Simulation summary

formula; space group; system; theory; volume [Å³ per atom]; experimental value
Cu2HfSSe2; C2/m; -1.2% uniaxial strain along [010]; DFT-PBEsol; 19; -
La2Pd2AlInGa4; Pmm2; -; HISS+SOC; 21; -
rhombohedral Cu4Co8Sn3Si; R-3m; P = 4 GPa; DFT-PBEsol; 12; -
Ca5Pb4Al; P4/mmm; -; hybrid DFT (HSE06); 29; -
Na2Te5; C2/m; -; DFT (r2SCAN); 34; -
rhombohedral Cu3VSSe3; R3m; -; optB88-vdW; 22; -
UIr3B2; P6/mmm; +1.5% uniaxial strain along [0001]; DFT (r2SCAN); 14; unstrained UIr3B2 (P6/mmm): volume 13.24 Å³/atom (diffraction)
monoclinic RbCo3O6; C2/m; (010) in-plane biaxial strain of +2%; DFT-PBEsol; 14; -